Calculated properties

Q: What does PET-OMAD-S (machine-learned potential) give for Ga₃Sb₂As in I4̄m2 (remark: without LO-TO splitting)?
A: The highest optical phonon frequency at Γ is 235 cm⁻¹.

Q: What does DFT-PBE give for LiAg in P4/mmm?
A: The DOS within ~0.4 eV of E_F is 0.275 states/eV per atom.

Q: What does DFT (r2SCAN) give for TiGeO₄ in Cmmm?
A: The computed bandgap energy is 1.75 eV.

Task: estimate the AM05 result for B₂NAs in P4̄m2.
Answer: computed bandgap energy 0.00 eV

Q: What does EAM (force field) give for Au (pressurized to 4.5 GPa)?
A: The cell volume per atom is 16.6 Å3/atom.
Measurements on Au (Fm-3m) at ambient pressure find a volume of 16.96 Å³/atom (diffraction).

Task: estimate the PW91 result for rock-salt TiC ([111] axis strained uniaxially by -0.5%).
Answer: DOS within ~0.2 eV of E_F 0.146 states/eV per atom

Task: estimate the PW91 result for ZrVC₂ in P4/mmm.
Answer: DOS within ~0.2 eV of E_F 0.473 states/eV per atom and average band velocity magnitude at E_F 4.030 10⁵ m/s

Task: estimate the DFT-PBEsol result for cubic TaC.
Answer: Drude ħω_p (rms average over x, y and z) 8.299 eV and directionally averaged resistivity–mean free path product 6.933 10⁻¹⁶ Ω m²
In experiments on it, the plasma energy is 7.9 eV (fit to optical phase data).